Computed values

WRe2Si (tungsten rhenium silicide) (space group Fm-3m) | HSE06 | volume: 14.2 Å³ per atom
Sc2Al4C3O3 (space group P-6m2) | r2SCAN+rVV10 | volume: 11.0 Å³ per atom
CsAgCuVTe4 (space group Ama2) | r2SCAN+rVV10 | volume: 32.4 Å³ per atom
beryllium tungstate (BeWO4) (space group F-43m) | HSE06 | volume: 19.7 Å³ per atom
Sb2SeS2 (space group Pnma) | r2SCAN+rVV10 | volume: 26.3 Å³ per atom
higher manganese silicide Mn4Si7 | r2SCAN+rVV10 | volume: 11.6 Å³ per atom [measured: volume = 12.12 Å³/atom (diffraction)]
Tb2Fe12As7 (terbium iron arsenide) (space group P-6) | r2SCAN | volume: 14.9 Å³ per atom
Si3As4O12 (space group I-43d) | r2SCAN+rVV10 | volume: 13.7 Å³ per atom
ordered K0.5Na0.5P3 (space group P1) | r2SCAN | volume: 26.4 Å³ per atom
intermetallic MnCo3 (space group P4/mmm) | r2SCAN | volume: 11.5 Å³ per atom
Cu3Sn2Si3P6 (space group I-43m) | PBEsol | volume: 17.4 Å³ per atom
M'-yttrium tantalate | HSE06 | volume: 12.3 Å³ per atom [measured: volume = 12.25 Å³/atom (diffraction)]
Ga2MoS2 (space group P63/mmc) | vdW-DF-cx | volume: 18.3 Å³ per atom
hafnium oxysulfide (HfOS) (space group P4/nmm) | HSE06 | volume: 13.4 Å³ per atom
Rb2Na2Sn2Sb2BrCl (space group R3m) | r2SCAN | volume: 33.7 Å³ per atom
RhH3 (space group P-3m1) | r2SCAN+rVV10 | volume: 7.0 Å³ per atom
Li3Y4MgSn4Bi4 (space group P-4m2) | r2SCAN+rVV10 | volume: 25.3 Å³ per atom
Ni7Fe2S8 (nickel iron sulfide) (space group R-3m) | r2SCAN | volume: 15.2 Å³ per atom
calcium neptunate (CaNpO4) (space group Cmmm) | r2SCAN+U | volume: 14.6 Å³ per atom
YAs (space group P63/mmc) | r2SCAN | volume: 25.0 Å³ per atom [measured: YAs (Fm-3m): volume = 24.21 Å³/atom (diffraction)]
intermetallic La3Pt4 (space group R-3) | r2SCAN | volume: 23.3 Å³ per atom
Al2CS (space group P-3m1) | HSE06+D3 | volume: 14.8 Å³ per atom
ordered MgHf0.5Zr1.5N3 (space group C2/m) | r2SCAN | volume: 11.5 Å³ per atom
Zn2GaSbSe2 (space group Imm2) | r2SCAN | volume: 24.9 Å³ per atom